DFT (r2SCAN) predicts that Al1 Ge1 N3 Zn1 [P6_1] has a mass density of 5.19 g/cm^3, an energy above the convex hull of competing phases of 20 meV per atom and a cohesive energy per atom of 4.63 eV per atom.
DFT (r2SCAN) gives CrGe3 [Cmmm] a mean atomic volume of 20.4 Å³/atom.
DFT (r2SCAN) predicts that Mn2MoGe [I4/mmm] has a calculated Eg of 0.00 eV.
DFT (r2SCAN) gives Mn2 Pd1 [Cmcm] a largest atomic magnetic moment of 4.00 Bohr magnetons, a saturation magnetization of 0.00 T, a Fermi-level spin polarization magnitude of 0.00 % and a min(E_non-FM) − EFM of -247 meV per magnetic atom.
r2SCAN+U predicts that Ca1 Mn6 O12 Si1 [I4_1/acd] has a calculated min. direct gap of 0.91 eV.
r2SCAN+rVV10 gives V2O5 (vanadium pentoxide) [F-43m] a calculated Eg of 1.09 eV. When V2O5 (Pmmn) is measured, the optical gap is 2.31 eV (powder, diffuse reflectance).
DFT (r2SCAN) predicts that N4 Ti2 Zn3 [P-4m2] has a mass density of 5.25 g/cm^3, an energy above the convex hull of competing phases of 44 meV per atom, a cohesive energy per atom of 4.56 eV per atom and an electronic density of states at the Fermi level N(EF) of 0.04 per eV per atom.
r2SCAN+U gives Fe3O4 (iron(II,III) oxide) [I2_12_12_1] a mean atomic volume of 10.8 Å³/atom. In the lab, Fe3O4 (Fd-3m) shows a volume of 10.58 Å³/atom (293 K, diffraction).